First-principles data

crystal, space group, system, theory, result, experiment
SrAu, Pm-3m, -, PBEsol, calculated band gap Eg 0.00 eV, -
rubidium astatide, Fm-3m, -, r2SCAN, electronic dielectric constant 2.98, -
ScMgRh2, Fm-3m, -, "phonons alone in PBEsol, at 300 K", electron mean free path λ (300 K) 20.3 nm, -
trisodium borate, Cmc21, -, PBEsol, magnetization M 0.00 μ_B/atom, -
La2NiN, Cmcm, -, "the learned potential PET-OMATPES, at its own relaxed structure and not DFT's", volume from machine-learning force field relaxation without DFT refinement 20.48 A^3/atom; formation energy ΔEf predicted by a machine-learned interatomic potential (MLIP) for its own relaxed structure -0.890 eV atom⁻¹; energy above the convex hull after relaxation with a machine-learned potential alone 20 meV atom⁻¹, -
metaboric acid, Cc, gap: G0W0, "the Bethe-Salpeter equation (on r2SCAN's bands, from G0W0's gap)", "calculated optical gap (first bright exciton, based on the G₀W₀ band gap) 10.04 eV", -
SrNi2Ge2, I4/mmm, "wavelength: 532, thickness: 10", "PBEsol, for the best-conducting or the mean polarisation", first plasmon energy Ep (best-conducting or mean polarisation) 13.83 eV, -
CsTaWO6, Ima2, -, DD-r2SCANH with spin-orbit coupling, calculated band gap Eg 5.22 eV, "CsTaWO6 (defect pyrochlore, Fd-3m): optical gap = 3.8 eV (powder, undoped)"
Bi12SnO20, I23, -, r2SCAN, enthalpy of formation -1.33 eV atom⁻¹, -
Na2PdTe2, Cmc21, -, r2SCAN, mass per unit volume 4.92 g/cc; energy relative to the most stable decomposition products 6 meV atom⁻¹; atomisation energy per atom 2.97 eV atom⁻¹, -
K6Li8Sb3, P-3m1, -, r2SCAN, cell volume per atom 36.8 A^3/atom, -
Rb2PdC2, P-3m1, -, r2SCAN, cell volume per atom 26.5 A^3/atom, volume = 26.30 Å³/atom (diffraction)